[revPBE] B20 FeSi: volume per atom = 11 A^3/atom
[DFT-PBE] Cd2SeTe3Zn2 (R3m, No. 160), biaxially strained by -1.2% in the (0001) plane: volume per atom = 31 A^3/atom
[PET-OMat-S (machine-learned potential)] ordered Sn0.125Si0.875C (P3m1, No. 156): volume per atom = 11 A^3/atom
[DFT-PBE] ordered Hf0.5Zr0.5S2 (I-4m2, No. 119): volume per atom = 24 A^3/atom
[rigid-ion Morse (force field)] orthorhombic BaO3Ti, biaxially strained by -1% in the (010) plane (remark: doubtful): volume per atom = 13 A^3/atom [experimental value: unstrained BaO3Ti (Amm2): volume = 12.87 Å³/atom (diffraction)]
[LAK] ScN (P63/mmc), started as NiAs type: volume per atom = 12 A^3/atom [experimental value: ScN (Fm-3m): volume = 11.39 Å³/atom (diffraction)]
[DFT-PBE] ordered Ge0.5Si0.5O2 (Cm, No. 8), Cm configuration, 25% heteroatomic pairs: volume per atom = 19 A^3/atom
[DFT-PBEsol] WMoN2 (P-3m1), -0.5% biaxial strain in the (0001) plane: volume per atom = 10 A^3/atom